GGA-PBEsol run on Pt3Cs2S2Se2 [Fmm2, orthorhombic], +3% [100] uniaxial strain, lateral dimensions fixed (remark: without LO-TO splitting) finished: ω_max(Γ) = 346 cm^-1
LAK run on NbTaNa2O6 [R3, rhombohedral] finished: calculated bandgap energy = 3.29 eV
GGA-PBEsol run on MoGe2 [Pnma] finished: cell parameter a = 6.323 Å, b-axis length = 3.435 Å, length of lattice vector c = 8.553 Å, mass density = 8.624 g cm⁻³, average nearest-neighbor distance = 2.577 Å, smallest separation between any molybdenum atom and another atom = 2.565 Å; vs measured: a = 6.343, b = 3.451, c = 8.582 Å (diffraction, on the paper's own axes); MoGe2 (β, MoSi2 type, I4/mmm): density = 8.91 g/cm³ (calculated from X-ray cell)
GFN1-xTB (tight binding) run on ordered Ge0.25Si0.75 [C2/m, monoclinic], under uniaxial strain of -0.75% in the [100] direction finished: E(ε) − E(0) = 0.517 meV/atom, applied uniaxial stress (σ > 0 for tension) = -0.982 GPa
PET-OMat-S (machine-learned potential) run on RhFe3N [Pm-3m, cubic] finished: ΔH_f = -0.09 eV per atom
r²SCAN run on IrK2F6 [P-3m1, trigonal] finished: calculated bandgap energy = 0.35 eV
GLLB-SC run on Sb2Te3, 2D slab finished: calculated bandgap energy = 1.25 eV
LAK run on InCsCl2 [Cmcm, orthorhombic], shear strain of +3% between the [100] and [001] directions finished: calculated direct band gap = 2.022 eV